| Crystal | Space group | System | Theory | Remark | Result | measured |
|---|---|---|---|---|---|---|
| AgGaO2 | Pna21 | - | r²SCAN+D3(BJ)-ATM | - | computed max. energy gap near E$_{F}$ 0.716 eV; computed ε(lowest unoccupied) − ε(highest occupied) 0.716 eV | band gap = 2.19 eV (powder) |
| monoclinic gold(III) phosphate | C2/c, monoclinic | - | HISS | - | computed max. energy gap near E$_{F}$ 4.574 eV; computed ε(lowest unoccupied) − ε(highest occupied) 4.574 eV | - |
| GeSi5 | P63mc | neutral Ge-on-Si antisite (site 2 of 5), 48-atom cell | HSE12s | - | computed max. energy gap near E$_{F}$ 0.859 eV; computed ε(lowest unoccupied) − ε(highest occupied) 0.859 eV | - |
| 4H-germanium carbide | P6$_{3}$mc, hexagonal | neutral $\mathrm{V_{Ge}}$ (site 2 of 2), 32 atoms per supercell | PBEsol | - | computed max. energy gap near E$_{F}$ 1.225 eV; computed ε(lowest unoccupied) − ε(highest occupied) 0.000 eV | - |
| cubic BZO | Pm-3m, cubic | $\mathrm{P_{O}}$, x_P = 16.7% | HSE06 | - | computed max. energy gap near E$_{F}$ 1.409 eV; computed ε(lowest unoccupied) − ε(highest occupied) 0.000 eV | undoped BaZrO3 (cubic perovskite, Pm-3m): band gap = 5.3 eV |
| monoclinic Fe$_{2}$Te$_{3}$Se | Pm, monoclinic | neutral $\mathrm{Se_{Te}}$ (site 2 of 3), 24 atoms per supercell | HSE06 | - | computed max. energy gap near E$_{F}$ 1.260 eV; computed ε(lowest unoccupied) − ε(highest occupied) 1.260 eV | - |
| tetragonal Cu$_{2}$HgSnS$_{4}$ (copper mercury tin sulfide) | I-42m, tetragonal | $\mathrm{Al_{Cu}}$, 1 in every 8 substituted | LDA | - | computed max. energy gap near E$_{F}$ 0.278 eV; computed ε(lowest unoccupied) − ε(highest occupied) 0.000 eV | undoped Cu2HgSnS4 (I-42m): band gap = 0.83 eV (powder, UV/Vis/NIR diffuse reflectance) |
| cubic thallium chloroplatinate | Fm-3m, cubic | - | r²SCAN+rVV10 | - | computed max. energy gap near E$_{F}$ 1.680 eV; computed ε(lowest unoccupied) − ε(highest occupied) 1.680 eV | - |
| calcite calcium carbonate | R-3c, rhombohedral | $\mathrm{B_{C}}$, 1 in every 8 substituted | RS-DDH | - | computed max. energy gap near E$_{F}$ 5.716 eV; computed ε(lowest unoccupied) − ε(highest occupied) 3.400 eV; net magnetic moment of the simulation cell (spin only) 1 μ_B; largest single-site spin moment (m$_{max}$) 0.255 μ_B | - |
| monoclinic SnPSe$_{3}$ | P2$_{1}$/c, monoclinic | - | r2SCAN | - | computed max. energy gap near E$_{F}$ 1.897 eV; computed ε(lowest unoccupied) − ε(highest occupied) 1.897 eV | band gap = 1.73 eV (single crystal) |
| ScF3 | Pm-3m | - | r²SCAN+SOC | - | computed max. energy gap near E$_{F}$ 6.965 eV; computed ε(lowest unoccupied) − ε(highest occupied) 6.965 eV | - |
| rhombohedral RaB$_{2}$PbO$_{6}$ | R-3, rhombohedral | neutral $\mathrm{V_{B}}$, 30 atoms per supercell | r²SCAN+rVV10 | - | computed max. energy gap near E$_{F}$ 1.358 eV; computed ε(lowest unoccupied) − ε(highest occupied) 1.358 eV | - |
| Mn$_{2}$NiO$_{8}$ (manganese nickel oxide) | - | 2D sheet | GAM | - | computed max. energy gap near E$_{F}$ 0.653 eV; computed ε(lowest unoccupied) − ε(highest occupied) 0.653 eV | - |
| GaAl3As4 | P3m1 | neutral Al-on-As antisite (site 4 of 4), 32-atom cell | HSE06 | doubtful | computed max. energy gap near E$_{F}$ 0.444 eV; net magnetic moment of the simulation cell (spin only) 0.500 μ_B; largest single-site spin moment (m$_{max}$) 0.052 μ_B | undoped Ga0.25Al0.75As (alloy, F-43m): band gap = 2.0 eV (300 K, indirect, Schottky barrier photoresponse) |
| alpha-PbO2 | Pbcn | Co substituting for Pb, 1 in 8 | r²SCANh | doubtful: the k-mesh, or the interpolation on it, may be too coarse | computed max. energy gap near E$_{F}$ 0.414 eV; computed ε(lowest unoccupied) − ε(highest occupied) 0.414 eV | undoped PbO2 (β, P42/mnm): optical gap = 1.7 eV |
| orthorhombic SrCaSn$_{2}$O$_{6}$ (strontium calcium tin oxide) | Pmn2$_{1}$, orthorhombic | - | r²SCAN+D3(BJ) | - | computed max. energy gap near E$_{F}$ 2.963 eV; computed ε(lowest unoccupied) − ε(highest occupied) 2.963 eV | - |